Be2Pb2BiSb3 in C2 by MACE-MPA-0 (machine-learned potential) => lowest zone-center optical phonon frequency (negative if imaginary) 41.12 cm^-1
wurtzite CdSe in P6$_{3}$mc, +0.75% axial strain in the [11$\bar{2}$0] direction by hybrid DFT (HSE06) => calculated band gap E$_{g}$ 1.6 eV [experimental value: unstrained CdSe (P63mc): band gap = 1.7 eV (300 K)]
NiAl in P3m1 by EAM (force field) (remark: doubtful: it relaxed to a cell whose proportions differ from the given one's by over 8%) => cell volume per atom 14 Å³/atom [experimental value: NiAl (Pm-3m): volume = 11.96 Å³/atom (diffraction)]
Cs$_{2}$RbKH$_{4}$ in Cmmm by hybrid DFT (HSE06) (remark: doubtful) => CBM effective mass 0.50 m_e